With GW (G₀W₀@r2SCAN), we obtain for tetragonal Ca₂ScO₃F (P4/nmm, No. 129) (constrained to the Sr₂ScO₃F lattice) a theoretical E_gap of 4.59 eV.
With MS2, we obtain for cubic MnAu₂Sn (Fm3̄m, No. 225) (+1.5% strain along the [111] axis, no transverse cell relaxation) a theoretical E_gap of 0.00 eV.
With r2SCAN+D3(BJ), we obtain for C7H6Cl4N2O2 (Cc) (at 8 GPa) a theoretical E_gap of 2.83 eV.
Calculations on β-HgS with ωB97X yield a theoretical E_gap of 4.57 eV. Experimentally, HgS (F-43m) has an optical gap of 0.54 eV (film, absorption edge from transmission and reflection).
Calculations on orthorhombic BaIn₄O₇ (Pmmn, No. 59) with HSE06 hybrid DFT yield a theoretical E_gap of 2.79 eV.
With GGA-PBEsol, we obtain for Ti5NbIr6 (Immm) a theoretical E_gap of 0.00 eV.
With r2SCAN meta-GGA, we obtain for NaCuNiSe2 (Cm) a theoretical E_gap of 0.00 eV.
Calculations on rhombohedral ZnIn₂GeO₆ (R3, No. 146) with MN15 yield a theoretical E_gap of 5.25 eV.
Calculations on SrY2Se4 (P2/m) with TASK yield a theoretical E_gap of 2.52 eV.
Calculations on hexagonal Co₇Pd (P6̄m2, No. 187) with r2SCAN meta-GGA yield a theoretical E_gap of 0.00 eV.
With DFT-LDA, we obtain for orthorhombic MnS₂ (Fmm2, No. 42) a theoretical E_gap of 0.00 eV. Experimentally, MnS2 (Pa-3) has a band gap of 2.0 eV (approximate value quoted from Zhou et al.).
With DFT-LDA, we obtain for rhombohedral Li₃AgF₆ (R3, No. 146) (remark: doubtful: a missing or small moment may come from starting with too little spin, or none) a theoretical E_gap of 0.00 eV.